Ta6NbN7 (Pm), Hf substituting for Ta (site 2 of 3), 1 in 12 by r²SCAN => lattice constant a 5.103 Å, lattice constant b 2.885 Å, lattice constant c 10.64 Å, mean distance from the doped site to its 6 nearest neighbours 2.258 Å, change in volume per atom 0.712 %
GdBiO4 (No. 15), substitutional tin on the bismuth site (Sn_Bi), 1 in every 4 substituted by PBEsol => lattice constant a 7.201 Å, lattice constant b 11.08 Å, lattice constant c 5.245 Å, mean distance from the doped site to its 6 nearest neighbours 2.121 Å, change in volume per atom -1.268 %
Sn6Sb2TeSe3 (P-1), P substituting for Se (site 2 of 2), 1 in 9 by r²SCAN (remark: doubtful: the cells may differ in a second way, such as a distortion that only some of them made, so their differences needn't come from the stated change) => lattice constant a 4.303 Å, lattice constant b 8.492 Å, lattice constant c 9.857 Å, mean distance from the doped site to its 6 nearest neighbours 2.909 Å, change in volume per atom 0.791 %
TaFeIrAl (No. 119), substitutional zinc on the aluminum site (Zn_Al), 1 in every 8 substituted by PBEsol => lattice constant a 4.283 Å, lattice constant c 6.076 Å, mean distance from the doped site to its 8 nearest neighbours 2.650 Å, change in volume per atom -0.304 %
BiSb3Se6 (No. 11) by HSE06 => lattice constant a 11.92 Å, lattice constant b 4.041 Å, lattice constant c 12.74 Å, density 5.877 g/cm³, mean distance to the nearest neighbour 2.684 Å, β of the conventional cell 105.2 °
Pd13Al9 (P-3m1) by r²SCAN => lattice constant a 8.361 Å, lattice constant c 5.401 Å
stannite Ag2CdSnSe4, substitutional chlorine on the selenium site (Cl_Se), 1 in every 20 substituted by r²SCAN => lattice constant a 6.030 Å, lattice constant c 12.41 Å, mean distance from the doped site to its 4 nearest neighbours 2.797 Å, change in volume per atom 0.576 %
BaIrP (No. 198) by r²SCAN => lattice constant a 6.501 Å; vs measured: a = 6.531 Å
CdSiPAs (No. 24) by r²SCAN => lattice constant a 5.762 Å, lattice constant b 5.843 Å, lattice constant c 10.71 Å
La8Sb5Te (No. 82), substitutional molybdenum on the antimony site (Mo_Sb) (site 2 of 2), 1 in every 10 substituted by r²SCAN => lattice constant a 9.724 Å, lattice constant c 9.671 Å, mean distance from the doped site to its 8 nearest neighbours 3.165 Å, change in volume per atom -0.198 %
Zn6S3SeTe2 (No. 8) by r²SCAN => lattice constant a 20.85 Å, lattice constant b 4.025 Å, lattice constant c 6.950 Å
W3Ag (No. 221) by r²SCAN => lattice constant a 3.989 Å
LaRh2GaGe (No. 107) by r²SCAN => lattice constant a 4.243 Å, lattice constant c 10.44 Å
In3AlAs2Sb2 (No. 8), substitutional tellurium on the antimony site (Te_Sb) (site 3 of 4), 1 in every 8 substituted by r²SCAN => lattice constant a 28.83 Å, lattice constant b 4.439 Å, lattice constant c 7.681 Å, mean distance from the doped site to its 4 nearest neighbours 2.873 Å, change in volume per atom 1.143 %
chalcopyrite CuGaS2 (No. 122), substitutional phosphorus on the gallium site (P_Ga), 1 in every 8 substituted by r²SCAN => lattice constant a 5.309 Å, lattice constant c 10.60 Å, mean distance from the doped site to its 4 nearest neighbours 2.385 Å, change in volume per atom 0.424 %
Ag2InGaTe4 (I-42m), Al substituting for In, 1 in 4 by r²SCAN => lattice constant a 6.250 Å, lattice constant c 13.08 Å, mean distance from the doped site to its 4 nearest neighbours 2.681 Å, change in volume per atom -1.235 %